| Formula | Symmetry | Case | lab value | Method | Remark | Result |
|---|---|---|---|---|---|---|
| lutetium niobate | P2₁/c, No. 14 | - | - | RS-DDH | - | calculated direct gap E_g,dir 3.900 eV |
| Al₇N₂P₄As | R3m, No. 160 | - | - | r2SCAN+D3(BJ)-ATM | doubtful: the gap is so narrow that the bands may be crossed or inverted | calculated direct gap E_g,dir 0.133 eV |
| AlB₂N₃ | P6₃mc, No. 186 | - | - | DD-RSH-CAM | - | calculated direct gap E_g,dir 7.486 eV |
| AuIrSe₂ (gold iridium selenide) | R-3m, No. 166 | - | - | rSCAN | - | calculated direct gap E_g,dir 1.409 eV |
| scheelite-type calcium molybdate | - | under biaxial strain of +1% in the (001) plane | unstrained CaMoO4 (tetragonal scheelite, I41/a): band gap = 3.79 eV (powder, UV-vis diffuse reflectance) | RS-DDH | - | calculated direct gap E_g,dir 5.817 eV |
| PbBe₄SSe₄ | I-4m2, No. 119 | - | - | r2SCAN+SOC | - | calculated direct gap E_g,dir 1.059 eV |
| CaMgBiI (calcium magnesium bismuth iodide) | R-3m, No. 166 | - | - | rVV10 | - | calculated direct gap E_g,dir 1.378 eV |
| Sr₃Li₂Mg₂P₄ (strontium lithium magnesium phosphide) | P-3m1, No. 164 | - | - | hybrid DFT (HSE06) | - | calculated direct gap E_g,dir 2.450 eV; hole effective mass m_h* harmonically averaged over directions 0.402 m0; arithmetic mean of the Voigt and Reuss shear moduli 41.67 GPa; modulus of elasticity (Hill average) 98.75 GPa; C11 113.5 GPa; C12 26.47 GPa |
| Ca₄PbTe₅ (calcium lead telluride) | I4/mmm, No. 139 | [100]–[001] shear strain: +3.6% | - | DFT (r2SCAN) | - | calculated direct gap E_g,dir 1.601 eV |
| silica | P2₁/c, No. 14 | under biaxial strain of +1.5% in the (100) plane | unstrained SiO2 (P42/mnm): optical gap = 8.75 eV (single crystal, 290 K, optical absorption threshold) | hybrid DFT (HSE06) | - | calculated direct gap E_g,dir 7.421 eV |
| SrMgCdN2 | I4mm | - | - | HSE12s | - | calculated direct gap E_g,dir 0.874 eV |
| ordered In₀.₇₅Ga₀.₂₅P₀.₇₅Sb₀.₂₅ | R3m, No. 160 | ε_[1-100] = -1.5%, uniaxial | - | hybrid DFT (HSE06) | - | calculated direct gap E_g,dir 0.676 eV; strain energy 1.793 meV atom⁻¹; uniaxial stress σ (positive in tension) -1.438 GPa |